Cs2Hg2I4Br2·H2O (Pc): theory against experiment

Volume
- measured: 34.30 Å³/atom (296 K, diffraction)
- calculated, r2SCAN+rVV10: 33.04 Å³/atom